Calculated properties

We ran r2SCAN+U on BaFe2AmO5 (P4/mmm) and found that its largest sphere-integrated spin magnetic moment is 5.52 μB. We ran r2SCAN on Na4Y3TiS8 (R-3m, rhombohedral) and found that its largest sphere-integrated spin magnetic moment is 0.83 μB. When Li3FeO4 (P2/c, monoclinic) is calculated with r2SCAN+U, the largest sphere-integrated spin magnetic moment is 2.56 μB. When Ca2Fe(BO3)2 (C2/m) is calculated with r2SCAN+U, the largest sphere-integrated spin magnetic moment is 3.48 μB. We ran r2SCAN on MnFeAl2 (I4/mmm, tetragonal) and found that its largest sphere-integrated spin magnetic moment is 3.24 μB. When V4CrFe (C2/m, monoclinic) is calculated with r2SCAN, the largest sphere-integrated spin magnetic moment is 1.57 μB. When MnPS3 (manganese phosphorus trisulfide) (P2_1/c, monoclinic) is calculated with r2SCAN, the largest sphere-integrated spin magnetic moment is 4.31 μB and the ΔE (lowest non-altermagnetic order minus lowest altermagnetic order) is -9.5 meV per magnetic atom. In experiments on MnPS3 (monoclinic layered, antiferromagnetic, C2/m), the ordered moment is 4.43 μB (for Mn, neutron powder diffraction). We ran r2SCAN on MgMnGe (P4/nmm, tetragonal) and found that its largest sphere-integrated spin magnetic moment is 3.58 μB. As measured, it has an ordered moment of 2.9 μB (powder, for Mn, 2 K, neutron diffraction). We ran r2SCAN on NbCoRuGa (F-43m, cubic) and found that its largest sphere-integrated spin magnetic moment is 1.46 μB. When K2Cu3Ge5O14 (P-1, triclinic) is calculated with r2SCAN+U, the largest sphere-integrated spin magnetic moment is 0.71 μB. We ran r2SCAN on Hf6FeP2 (P-62m, hexagonal) and found that its largest sphere-integrated spin magnetic moment is 1.33 μB. We ran r2SCAN on TaVSb4 (Cm, monoclinic) and found that its largest sphere-integrated spin magnetic moment is 0.47 μB. When Y3Pd (Cmcm, orthorhombic) is calculated with r2SCAN, the largest sphere-integrated spin magnetic moment is 0.23 μB. We ran r2SCAN on AgIrF6 (C2/m, monoclinic) and found that its largest sphere-integrated spin magnetic moment is 0.83 μB. We ran r2SCAN on NiPt5Sb (P4/mmm, tetragonal) and found that its largest sphere-integrated spin magnetic moment is 1.21 μB. When Zr2MnZn3 (R-3m, rhombohedral) is calculated with r2SCAN, the largest sphere-integrated spin magnetic moment is 3.63 μB. We ran r2SCAN on RbBeMnS3 (Cmcm) and found that its largest sphere-integrated spin magnetic moment is 3.63 μB and its ΔE (lowest non-altermagnetic order minus lowest altermagnetic order) is -25 meV per magnetic atom. We ran r2SCAN on MgMn3Rh3P4 (P-6m2, hexagonal) and found that its largest sphere-integrated spin magnetic moment is 3.26 μB. When Mn5Pd6Sn (P2/m, monoclinic) is calculated with r2SCAN, the largest sphere-integrated spin magnetic moment is 4.17 μB. We ran r2SCAN+U on huntite-type lanthanum iron borate and found that its largest sphere-integrated spin magnetic moment is 4.03 μB. When Na2PbPuTe4 (P2/m) is calculated with r2SCAN+rVV10, the largest sphere-integrated spin magnetic moment is 4.64 μB. We ran r2SCAN on CrFeAl (I4mm, tetragonal) and found that its largest sphere-integrated spin magnetic moment is 2.47 μB. We ran r2SCAN on TaV2Au2 (I4/mmm, tetragonal) and found that its largest sphere-integrated spin magnetic moment is 1.82 μB. When Ba2PuTaO6 (C2/m, monoclinic) is calculated with r2SCAN+U, the largest sphere-integrated spin magnetic moment is 4.34 μB. When Co2TaSe3 (P2_1/m, monoclinic) is calculated with r2SCAN+rVV10, the largest sphere-integrated spin magnetic moment is 1.78 μB. When TiVIn2 (P4/mmm) is calculated with r2SCAN, the largest sphere-integrated spin magnetic moment is 2.40 μB. We ran r2SCAN+U on GdYFe2O6 (Pmc21) and found that its largest sphere-integrated spin magnetic moment is 6.85 μB, its avg. spin splitting (VBM − 1 eV to VBM) is 0.019 eV, its mean spin-splitting energy over the first 1 eV of the unoccupied bands is 0.007 eV and its ΔE (lowest non-altermagnetic order minus lowest altermagnetic order) is 0.3 meV per magnetic atom. When CaMn2As2 (I4/mmm, tetragonal) is calculated with r2SCAN, the largest sphere-integrated spin magnetic moment is 3.81 μB. When Cu2CoGa (F-43m, cubic) is calculated with r2SCAN, the largest sphere-integrated spin magnetic moment is 1.57 μB. We ran r2SCAN+U on Mg14FeCrO16 (Pmmm, orthorhombic) and found that its largest sphere-integrated spin magnetic moment is 3.41 μB. We ran r2SCAN on Na2VAs2 (Ibam) and found that its largest sphere-integrated spin magnetic moment is 1.33 μB. When CuMgPt2O6 (Cmmm, orthorhombic) is calculated with r2SCAN+U, the largest sphere-integrated spin magnetic moment is 0.60 μB.